First-principles data

## InAl$_3$Te$_4$ (P6$_3$mc), Bi-for-Te substitution ($\mathrm{Bi_{Te}}$) (site 1 of 4), 1 in 24
r2SCAN+D3(BJ) results
a-axis lattice constant: 4.150 angstrom
c lattice constant: 34.58 angstrom
mean distance between the dopant and its 3 nearest neighbours: 2.700 angstrom
atomic volume change ΔΩ/Ω$_0$: -0.268 %

## CaLaAgTe$_3$ (P2$_1$/m)
r²SCAN results
a-axis lattice constant: 9.050 angstrom
length of lattice vector b: 4.390 angstrom
c lattice constant: 9.865 angstrom
crystal density: 5.814 g/cm3
⟨d$_{NN}$⟩: 3.020 angstrom
β (conventional cell): 102.6 degrees

## OsTlOCl$_4$, ultrathin sheet
r²SCAN results
a-axis lattice constant: 3.683 angstrom
length of lattice vector b: 7.345 angstrom
out-of-plane distance between the outermost atoms: 3.276 angstrom

## Sr$_2$MgRh$_4$Ge$_3$ (C222)
r²SCAN results
a-axis lattice constant: 6.005 angstrom
length of lattice vector b: 6.007 angstrom
c lattice constant: 10.50 angstrom

## AlICl$_6$ (P2$_1$), Te-for-I substitution ($\mathrm{Te_{I}}$), 1 in 6
r2SCAN+D3(BJ) results
a-axis lattice constant: 6.099 angstrom
length of lattice vector b: 10.91 angstrom
c lattice constant: 7.019 angstrom
mean distance between the dopant and its 2 nearest neighbours: 2.316 angstrom
atomic volume change ΔΩ/Ω$_0$: 0.046 %

## LaRu2Zn2C (P4/mmm)
r²SCAN results
a-axis lattice constant: 4.112 angstrom
c lattice constant: 5.619 angstrom

## Fr2GeAs2 (Ibam)
HSE results
a-axis lattice constant: 7.859 angstrom
length of lattice vector b: 14.95 angstrom
c lattice constant: 6.675 angstrom
crystal density: 5.661 g/cm3
⟨d$_{NN}$⟩: 2.959 angstrom
shortest nearest-neighbor distance: 2.472 angstrom

## HfNb2AlC2 (P63/mmc)
r²SCAN results
a-axis lattice constant: 3.164 angstrom
c lattice constant: 19.22 angstrom

## LaY$_2$Ir$_7$Cu$_2$ (C2/m)
r²SCAN results
a-axis lattice constant: 9.230 angstrom
length of lattice vector b: 5.330 angstrom
c lattice constant: 8.970 angstrom

## RbSnCl3 (R-3)
r²SCAN results
a-axis lattice constant: 8.180 angstrom
c lattice constant: 19.38 angstrom

## Y$_3$Sc$_2$In$_2$N$_7$ (Imm2)
r²SCAN results
a-axis lattice constant: 3.343 angstrom
length of lattice vector b: 4.756 angstrom
c lattice constant: 23.18 angstrom

## LaRu$_4$B$_4$ (P4$_2$/n), Ca-for-La substitution ($\mathrm{Ca_{La}}$), 1 in 4
r²SCAN results
a-axis lattice constant: 7.529 angstrom
c lattice constant: 3.997 angstrom
mean distance between the dopant and its 16 nearest neighbours: 3.055 angstrom
atomic volume change ΔΩ/Ω$_0$: -0.671 %

## Al$_3$P$_2$Sb (I-4m2), Hg-for-Al substitution ($\mathrm{Hg_{Al}}$) (next to 2 P and 2 Sb), 1 in 15
r²SCAN results
a-axis lattice constant: 4.013 angstrom
c lattice constant: 17.45 angstrom
mean distance between the dopant and its 4 nearest neighbours: 2.655 angstrom
atomic volume change ΔΩ/Ω$_0$: 0.848 %

## Bi$_2$S$_3$ (P-1), Ti-for-Bi substitution ($\mathrm{Ti_{Bi}}$) (site 2 of 3), 1 in 12
r²SCAN results
a-axis lattice constant: 4.021 angstrom
length of lattice vector b: 8.843 angstrom
c lattice constant: 11.26 angstrom
mean distance between the dopant and its 6 nearest neighbours: 2.563 angstrom
atomic volume change ΔΩ/Ω$_0$: -2.376 %

## YCu$_6$O$_8$Cl (Fm-3m), Zn-for-Cu substitution ($\mathrm{Zn_{Cu}}$), 1 in 12
r²SCAN results
a-axis lattice constant: 9.196 angstrom
mean distance between the dopant and its 4 nearest neighbours: 2.009 angstrom
atomic volume change ΔΩ/Ω$_0$: 0.828 %

## Mg2V2O7 (P-1)
r²SCAN results
a-axis lattice constant: 4.941 angstrom
length of lattice vector b: 5.393 angstrom
c lattice constant: 10.54 angstrom
experiment: a = 4.928, b = 5.416, c = 10.67 Å (powder X-ray diffraction, on the paper's own axes)

## MgLu2TiO6 (P21/c), Sc substituting for Ti, 1 in 4
r²SCAN results
a-axis lattice constant: 5.233 angstrom
length of lattice vector b: 5.568 angstrom
c lattice constant: 9.188 angstrom
mean distance between the dopant and its 6 nearest neighbours: 2.069 angstrom
atomic volume change ΔΩ/Ω$_0$: 1.417 %

## reidite (ZrSiO$_4$) (I4$_1$/a)
HSE results
a-axis lattice constant: 4.730 angstrom
c lattice constant: 10.49 angstrom
experiment: a = 4.738, c = 10.506 Å

## Pt$_3$Ge$_2$ (Cmcm)
r²SCAN results
a-axis lattice constant: 3.505 angstrom
length of lattice vector b: 12.22 angstrom
c lattice constant: 7.568 angstrom

## HfCuSn (P4/nmm), Ti substituting for Hf, 1 in 8
GGA-PBEsol results
a-axis lattice constant: 3.962 angstrom
c lattice constant: 6.899 angstrom
mean distance between the dopant and its 9 nearest neighbours: 2.960 angstrom
atomic volume change ΔΩ/Ω$_0$: -0.739 %

## MgSc$_4$ZnO$_8$ (R3m)
HSE results
a-axis lattice constant: 6.202 angstrom
c lattice constant: 14.88 angstrom

## NaNiAsO$_4$ (R-3), Mo-for-As substitution ($\mathrm{Mo_{As}}$), 1 in 6
HSE results
a-axis lattice constant: 4.998 angstrom
c lattice constant: 26.38 angstrom
mean distance between the dopant and its 4 nearest neighbours: 1.818 angstrom
atomic volume change ΔΩ/Ω$_0$: 1.270 %

## BaPd$_2$Al (Pmmn)
r²SCAN results
a-axis lattice constant: 4.347 angstrom
length of lattice vector b: 6.989 angstrom
c lattice constant: 6.294 angstrom
crystal density: 6.551 g/cm3
⟨d$_{NN}$⟩: 2.763 angstrom
shortest nearest-neighbor distance: 2.567 angstrom

## TiMo3S5Se3 (Cm), In substituting for Mo (site 3 of 3), 1 in 6
r2SCAN+D3(BJ) results
a-axis lattice constant: 25.64 angstrom
length of lattice vector b: 3.305 angstrom
c lattice constant: 5.736 angstrom
mean distance between the dopant and its 6 nearest neighbours: 2.611 angstrom
atomic volume change ΔΩ/Ω$_0$: 3.748 %

## Cs3GeF7 (P4/mbm), Sb substituting for Ge, 1 in 4
r²SCAN results
a-axis lattice constant: 8.416 angstrom
c lattice constant: 6.315 angstrom
mean distance between the dopant and its 6 nearest neighbours: 2.032 angstrom
atomic volume change ΔΩ/Ω$_0$: 2.506 %

## In6P2As3Sb (C2), Se substituting for P (site 1 of 2), 1 in 6
r²SCAN results
a-axis lattice constant: 6.158 angstrom
length of lattice vector b: 18.40 angstrom
c lattice constant: 6.151 angstrom
mean distance between the dopant and its 4 nearest neighbours: 2.770 angstrom
atomic volume change ΔΩ/Ω$_0$: 1.699 %

## Co5Pd2Ni (R3m), Cu substituting for Co (site 4 of 5), 20% Cu
GGA-PBEsol results
a-axis lattice constant: 2.563 angstrom
c lattice constant: 49.62 angstrom
mean distance between the dopant and its 12 nearest neighbours: 2.534 angstrom
atomic volume change ΔΩ/Ω$_0$: 1.052 %

## SnSi3 (P-4m2), Al substituting for Sn (site 2 of 2), 16.7% Al
r²SCAN results
a-axis lattice constant: 3.995 angstrom
c lattice constant: 17.36 angstrom
mean distance between the dopant and its 4 nearest neighbours: 2.464 angstrom
atomic volume change ΔΩ/Ω$_0$: -1.452 %

## Ca$_3$Ni$_7$Si$_2$ (R-3m)
r²SCAN results
a-axis lattice constant: 5.164 angstrom
c lattice constant: 22.73 angstrom
crystal density: 5.573 g/cm3
⟨d$_{NN}$⟩: 2.470 angstrom
avg. distance from Si to its 6 NNs: 2.286 angstrom

## Heusler ZrRu$_2$Sn, Si-for-Sn substitution ($\mathrm{Si_{Sn}}$), 1 in 8
r²SCAN results
a-axis lattice constant: 6.404 angstrom
mean distance between the dopant and its 8 nearest neighbours: 2.700 angstrom
atomic volume change ΔΩ/Ω$_0$: -1.403 %

## AgInTe2 (I-42d), Sb substituting for Te, 1 in 16
r²SCAN results
remark: doubtful: the k-mesh, or the interpolation on it, may be too coarse
a-axis lattice constant: 6.526 angstrom
c lattice constant: 12.80 angstrom

## ordered Rb1.5K0.5ZnSn (Pm, no. 6)
r²SCAN results
a-axis lattice constant: 6.826 angstrom
length of lattice vector b: 6.612 angstrom
c lattice constant: 7.156 angstrom